{"formula": "CeMg2Si2-type As2BaPd2", "xc": "PET-OMat-S (machine-learned potential)", "remark": "doubtful: it relaxed to a cell whose proportions differ from the given one's by over 8%", "volume [Å³ per atom]": 22.8}
{"formula": "ZrO2", "sg": "P42/nmc", "xc": "PBE", "volume [Å³ per atom]": 11.6, "lab value": "volume 11.16 Å³/atom (diffraction)"}
{"formula": "Al3AsPSb", "sg": "#156", "xc": "LDA", "elastic constant C13 [GPa]": 36.08, "elastic constant C33 [GPa]": 142.6, "elastic constant C44 [GPa]": 34.83, "Poisson's ratio (Hill average)": 0.261, "Vickers hardness (empirical estimate) [GPa]": 6.046, "longitudinal speed of sound in a polycrystal [km/s]": 5.824}
{"formula": "Al4Ba", "sg": "#139", "case": "-0.75% uniaxial strain parallel to [001]", "xc": "BLYP", "volume [Å³ per atom]": 25.5}
{"formula": "MnPd9Pt2", "sg": "#164", "xc": "r²SCAN", "remark": "doubtful", "density of states within about 0.4 eV of the Fermi level [states/eV per atom]": 1.026, "spin polarisation near the Fermi level [%]": -26.80}
{"formula": "ordered In0.5Al0.5N", "sg": "#156", "case": "+3% [0001] uniaxial strain, lateral dimensions fixed", "xc": "PBEsol", "energy relative to the unstrained cell [meV/atom]": 10.55, "uniaxial stress, positive in tension [GPa]": 8.854}
{"formula": "Ca2InO6Ta", "sg": "#87", "xc": "PBEsol", "theoretical smallest direct gap [eV]": 3.927}
{"formula": "KScPb2O6", "sg": "Amm2", "xc": "SevenNet-l3i5 (machine-learned potential)", "volume [Å³ per atom]": 15.9}